rev-vdW-DF2 gives Zr₃S₂Se₄ (space group P3̄m1) a computed energy band gap of 0.1 eV. PBE predicts that Mn₆AuZnN₂ (space group P4/mmm) has a computed energy band gap of 0.0 eV. r²SCAN predicts that FeB-type TiSi (ε = +1.6% along [010], all other strain components zero) has a computed energy band gap of 0.0 eV. Experimentally, unstrained TiSi (Pnma) has a band gap of 0 eV (metallic, no gap). HSE06 gives CdI2-type MnI₂ (at 6 GPa) (remark: not the ground state) a computed energy band gap of 2.4 eV. In the lab, MnI2 (P-3m1) shows a band gap of 4.4 eV (film, 1 layer, scanning tunnelling microscopy and spectroscopy). PBEsol0 predicts that wurtzite InN (space group P6₃mc) has a computed energy band gap of 1.2 eV. Experiment gives InN (P63mc) a band gap of 0.7 eV (approximate). PBEsol predicts that an ultrathin sheet of Ge₂SbScSe₅ (ε_biax = +2% in plane) has a computed energy band gap of 0.7 eV. WC predicts that 1T-HfSe2 (space group P-3m1) has a computed energy band gap of 0.2 eV. When it is measured, the band gap is 1.22 eV (CdI2-type layered hexagonal, single crystal, 300 K, optical absorption). r²SCAN predicts that HfSiC2 (space group Cm) (remark: doubtful: the k-points may have missed a band edge, or a crossing of bands) has a computed energy band gap of 1.0 eV.